PtSe6SnZr in P3m1, no. 156 (biaxially strained by +3% in the (0001) plane) was studied in r2SCAN-L, where its theoretical Eg^dir equals 0.822 eV.
F3Kr in P2_1/c, no. 14 (pressurized to 1 GPa) was studied in GW (G0W0@PBEsol), where its theoretical Eg^dir equals 6.257 eV.
In the lab, unstrained BaCu2Se2 (Pnma) shows a band gap of 1.8 eV (powder, 295 K, diffuse reflectance). Within hybrid DFT (HSE06), orthorhombic BaCu2Se2 (biaxially strained by +1.2% in the (001) plane) is found to have a theoretical Eg^dir of 1.721 eV.
Within mBJ, Al3N2P in Cmc2_1, no. 36 is found to have a theoretical Eg^dir of 3.524 eV.
Pb2ZrTiO6 in P4/mmm was studied in GW (G0W0@r2SCAN), where its theoretical Eg^dir equals 2.944 eV.
Within HSE06@PBE, TlPbI2Br in Pmmm is found to have a theoretical Eg^dir of 1.950 eV.
Within hybrid DFT (HSE06), I6In2NaY in R3, no. 146 is found to have a theoretical Eg^dir of 3.590 eV and a hole effective mass mh* harmonically averaged over directions of 1.609 m₀.
HfN2S2Y2 in I4/mmm, no. 139 (using the La2HfN2S2 cell parameters) was studied in DFT (r2SCAN), where its theoretical Eg^dir equals 1.238 eV.
Ba2GaNbO6 in P4/mmm (-2.4% uniaxial strain along [100]) was studied in hybrid DFT (HSE06), where its theoretical Eg^dir equals 2.588 eV, its strain energy equals 6.486 meV per atom and its uniaxial tensile stress (negative in compression) equals -6.761 GPa.
Ba2O5Sc2 in C2/m, no. 12 (using the Sr2Sc2O5 cell parameters) was studied in hybrid DFT (HSE06), where its theoretical Eg^dir equals 5.058 eV.
Within DFT (r2SCAN), TiSn3S6Se2 in C2 (-0.8% biaxial strain in the (100) plane) is found to have a theoretical Eg^dir of 0.486 eV.
Mg2CdZnO4 in Pm (+1.6% uniaxial strain along [100]) was studied in WC, where its theoretical Eg^dir equals 1.366 eV.
In the lab, Ba2MgMoO6 (Fm-3m) shows a band gap of 2.7 eV (powder, diffuse reflectance). Within hybrid DFT (HSE06), Ba2MgMoO6 in Fm-3m, no. 225 is found to have a theoretical Eg^dir of 3.616 eV.
Within RS-DDH, Au3C6CoN6 in P-31m, no. 162 is found to have a theoretical Eg^dir of 5.111 eV.
Within evGW0@PBEsol, Br5Cs2OTa in I4mm, no. 107 is found to have a theoretical Eg^dir of 4.945 eV.
Within DFT (PBEsol), In2Al4PSb5 in Cm is found to have a theoretical Eg^dir of 0.329 eV.
PtSe2O8 in C2/m (on the lattice of PtS2O8) was studied in r2SCAN+rVV10, where its theoretical Eg^dir equals 2.289 eV.
Within DFT (LDA), CoCsH6Pb in Cm, no. 8 is found to have a theoretical Eg^dir of 1.403 eV.
Within r2SCAN0, Cd3Pb3Se2Te4 in Cm, no. 8 is found to have a theoretical Eg^dir of 2.474 eV.
When Bi0.5Na0.5TiO3 (rhombohedral perovskite, R3c) is measured, the band gap is 3.3 eV. NaBiTi2O6 in C2/m was studied in ωB97X, where its theoretical Eg^dir equals 8.562 eV.
Within TASK, GaO4V in Cmmm, no. 65 (using the GaTaO4 cell parameters) is found to have a theoretical Eg^dir of 0.948 eV.
Within PBEsol+U, Fe3NbO14Si2Sr3 in P321, no. 150 (120° spin configuration) is found to have a theoretical Eg^dir of 2.646 eV.
ScGe2SbTe5 in P3m1 (-2% biaxial strain in the (0001) plane) was studied in evGW0@PBEsol, where its theoretical Eg^dir equals 0.595 eV.
When unstrained LiO (P63/mmc) is measured, the optical gap is 3.0 eV (powder, 295 K, UV/Vis diffuse reflectance). hexagonal LiO in P6_3/mmc, no. 194 (biaxially strained by -4.5% in the (10-10) plane) was studied in SCAN, where its theoretical Eg^dir equals 3.317 eV.
Within hybrid DFT (HSE06), Pb3SSn3Te5 in Cm, no. 8 (biaxially strained by -0.8% in the (001) plane) is found to have a theoretical Eg^dir of 0.588 eV, a strain energy of 0.887 meV per atom and an average in-plane stress (tensile positive) of -0.555 GPa.
BePbSe3Zn in P3m1, no. 156 was studied in DFT (r2SCAN), where its theoretical Eg^dir equals 1.152 eV.
ordered Zr0.5Hf0.5O2 in R-3m, no. 166 was studied in r2SCANh, where its theoretical Eg^dir equals 5.027 eV.
BrCdCl2Rb in P4/mmm, no. 123 (using the CsCdCl2Br cell parameters) was studied in hybrid DFT (HSE06), where its theoretical Eg^dir equals 3.134 eV, its modulus of rigidity (Hill average) equals 12.68 GPa, its Young's modulus (Voigt–Reuss–Hill average) equals 32.98 GPa, its elastic stiffness constant C11 equals 49.63 GPa, its elastic stiffness constant C12 equals 17.58 GPa and its elastic stiffness constant C13 equals 16.15 GPa.
Within optB88-vdW, C8H4N2Se2 in P2_1/c, no. 14 (pressurized to 1.5 GPa) is found to have a theoretical Eg^dir of 2.706 eV.
Within HSE06@PBE, LiTaTe2 in P6_3/mmc, no. 194 is found to have a theoretical Eg^dir of 1.326 eV.
Ag2CaS4Si in Pmn2_1, no. 31 (biaxially strained by -1.5% in the (001) plane) was studied in hybrid DFT (HSE06), where its theoretical Eg^dir equals 3.230 eV and its median energy of optical transitions equals 7.178 eV.
Within GW (G0W0@r2SCAN), CaI4Na2 in C2/m, no. 12 is found to have a theoretical Eg^dir of 5.974 eV.